Calculated properties

According to MS0, Bi2PtLa2 (P63/mmc, no. 194) has a calculated band gap of 0.0 eV.

According to DFT (r2SCAN), Ba3ZnS4 (R-3c) has a hole effective mass (harmonic mean over directions) of 0.696 m₀.

According to DFT (r2SCAN), Ta2Se3 (P21/m) (+0.75% biaxial strain in the (100) plane) has a V/N of 21 Å³ per atom.

At the hybrid DFT (HSE06) level, Cd2Nb2O7 (C2/m) (on the lattice of Ca2Nb2O7) shows a nearest-neighbor distance averaged over all atoms of 1.932 Å and a Cd-site bond length averaged over the 6 nearest neighbours of 2.352 Å.

At the AM05 level, AlV2 (Fmmm, no. 69) shows a density of electronic states g(E) within roughly 0.2 eV on either side of the Fermi level of 0.877 states/eV per atom, a mean carrier speed at the Fermi energy of 2.943 10⁵ m/s and an E − E(I4/mmm) of 35.15 meV per atom.

When RuTa (P4/mmm) is measured, the volume is 15.37 Å³/atom (diffraction). At the DFT (r2SCAN) level, tetragonal RuTa shows a V/N of 16 Å³ per atom.

At the hybrid DFT (HSE06) level, Ga7P6Sb (R3m) (remark: doubtful: it includes the strain energy of another functional's geometry) shows an E_form of -0.4 eV atom⁻¹.

In the lab, NiCO3 (R-3c) shows a volume of 8.98 Å³/atom (diffraction). According to DFT (r2SCAN), calcite-type NiCO3 (remark: not the ground state) has a V/N of 9 Å³ per atom.

At the DFT-PBEsol level, Hg3Zn2S2Te3 (Imm2) shows a density ρ of 7.046 g cm⁻³, a nearest-neighbor distance averaged over all atoms of 2.576 Å, a cell length a of 4.295 Å, a unit-cell edge length b of 4.300 Å, a cell length c of 30.10 Å and a Hg-site bond length averaged over the 4 nearest neighbours of 2.714 Å.

According to WC, SrHOF (P63mc, no. 186) has an effective mass of electrons of 0.48 m₀.

According to DFT (LDA), RhCoHgAl (F-43m) has a density of electronic states g(E) within roughly 0.2 eV on either side of the Fermi level of 0.679 states/eV per atom, a mean carrier speed at the Fermi energy of 3.174 10⁵ m/s and a maximum local spin moment of 0.000 μ_B.

At the DFT-PBEsol level, PtTiSr2O6 (I4/m, no. 87) shows a V/N of 12 Å³ per atom.

At the DFT-PBEsol level, SnGeS2 (P4/mmm, no. 123) shows a C44 of 19.54 GPa, an isotropic Poisson ratio (VRH) of 0.277, a longitudinal sound velocity vl (polycrystalline) of 4.764 km/s, a transverse wave speed cT in a polycrystalline solid of 2.646 km/s and a Debye temperature (elastic) of 316.0 K.

In the lab, CdO (Fm-3m) at ambient pressure shows a volume of 12.94 Å³/atom (diffraction). According to M06-SX, CsCl-type CdO (pressure: 6 GPa) has a V/N of 12 Å³ per atom.

When unstrained InAs (F-43m) is measured, the Poisson's ratio is 0.28 (polycrystal), the longitudinal speed of sound is 4.35 km/s and the transverse speed of sound is 2.35 km/s. When unstrained InAs (sphalerite, F-43m) is measured, the Debye temperature is 249 K. At the DFT (LDA) level, NaCl-type InAs (lattice fixed to that of InP) shows a C44 of 20.92 GPa, an isotropic Poisson ratio (VRH) of 0.344, a longitudinal sound velocity vl (polycrystalline) of 4.752 km/s, a transverse wave speed cT in a polycrystalline solid of 2.316 km/s and a Debye temperature (elastic) of 285.4 K.

According to PET-MAD-S 1.6 (machine-learned potential), Ga3Ir3NbTa2 (Amm2, no. 38) has a V/N of 15 Å³ per atom.